{"compound": "Na3MgNbO5", "space_group": "C2/c", "method": "DFT (r2SCAN)", "atomic volume [Å^3/atom]": 11.3}
{"compound": "LuNiSi2", "space_group": "#63", "method": "DFT (r2SCAN)", "total magnetic moment per atom [μB per atom]": 0.00}
{"compound": "NbSeI", "space_group": "F-43m", "method": "rev-vdW-DF2", "theoretical density [g/cm^3]": 6.30, "energy relative to the most stable decomposition products [meV atom⁻¹]": 8}
{"compound": "Mn2PdPt", "space_group": "#139", "method": "DFT (r2SCAN)", "total magnetic moment per atom [μB per atom]": 0.00}
{"compound": "TiMn", "space_group": "Pm-3m", "method": "DFT (r2SCAN)", "maximum local moment m_max [Bohr magnetons]": 2.10, "magnetisation μ0M [T]": 0.39, "magnitude of the spin polarisation of the Fermi-level density of states [%]": 73}
{"compound": "PtAu2Br6", "space_group": "#12", "method": "hybrid DFT (HSE06)", "calculated direct gap Eg^dir [eV]": 1.74}
{"compound": "KYCd2Te4", "space_group": "P-3m1", "method": "r2SCAN+rVV10", "total magnetic moment per atom [μB per atom]": 0.00}
{"compound": "ZrNi4B2", "space_group": "P42/mnm", "method": "DFT (r2SCAN)", "theoretical density [g/cm^3]": 7.97, "energy relative to the most stable decomposition products [meV atom⁻¹]": 51, "atomization energy per atom [eV atom⁻¹]": 5.72, "density of states at the Fermi level [per eV per atom]": 0.61}
{"compound": "(NS2)(AsF6)", "space_group": "C2/m", "method": "hybrid DFT (HSE06)", "calculated direct gap Eg^dir [eV]": 2.90}
{"compound": "CuMnFeTe3", "space_group": "#44", "method": "DFT (r2SCAN)", "total magnetic moment per atom [μB per atom]": 0.00}
{"compound": "HfNiGe", "space_group": "Pnma", "system": "compare: structure", "method": "DFT (LDA)", "V0 (LDA) [Å^3/atom]": 14.48, "formation energy in the local density approximation [eV atom⁻¹]": -0.822}
{"compound": "Li4PdCdGe2", "space_group": "#160", "method": "DFT (r2SCAN)", "total magnetic moment per atom [μB per atom]": 0.00}
{"compound": "K2LiBO3", "space_group": "#5", "method": "DFT (r2SCAN)", "theoretical density [g/cm^3]": 2.53, "energy relative to the most stable decomposition products [meV atom⁻¹]": -13, "atomization energy per atom [eV atom⁻¹]": 4.80, "experiment": "density 2.5 g/cm³ (single crystal, calculated from the measured cell, X-ray diffraction)"}
{"compound": "VPt2", "space_group": "#63", "method": "DFT (r2SCAN)", "atomic volume [Å^3/atom]": 14.5, "experiment": "VPt2 (Immm): volume 14.39 Å³/atom (diffraction)"}
{"compound": "Ag2ReCl6", "space_group": "#148", "method": "r2SCAN+rVV10", "total magnetic moment per atom [μB per atom]": 0.00}
{"compound": "LuInO3", "space_group": "#148", "method": "hybrid DFT (HSE06)", "total magnetic moment per atom [μB per atom]": 0.00}
{"compound": "SrAuIn", "space_group": "#62", "method": "DFT (r2SCAN)", "theoretical density [g/cm^3]": 8.41, "energy relative to the most stable decomposition products [meV atom⁻¹]": -39, "atomization energy per atom [eV atom⁻¹]": 3.28, "density of states at the Fermi level [per eV per atom]": 0.40}
{"compound": "YHg", "space_group": "#221", "system": "spin-unpolarized", "method": "DFT (r2SCAN)", "G [GPa]": 31, "Young's modulus E [GPa]": 81}
{"compound": "EuPtIn", "space_group": "#62", "method": "DFT (PBE)", "atomic volume [Å^3/atom]": 23.8}
{"compound": "MgH(BH4)", "space_group": "#24", "method": "DD-RSH-CAM", "calculated bandgap [eV]": 7.44}
{"compound": "Cu2ZnGeS4", "space_group": "P-42m", "method": "DFT (r2SCAN)", "total magnetic moment per atom [μB per atom]": 0.00}
{"compound": "SrSO4·2H2O", "space_group": "#15", "method": "r2SCAN+rVV10", "total magnetic moment per atom [μB per atom]": 0.00}
{"compound": "Ni3Al2", "space_group": "#166", "method": "DFT (r2SCAN)", "total magnetic moment per atom [μB per atom]": 0.00}
{"compound": "α-TeO2", "method": "diffusion Monte Carlo on cohesion (with LDA's fixed nodes, against r2SCAN+rVV10)", "DMC correction to the cohesive energy [eV atom⁻¹]": -0.37}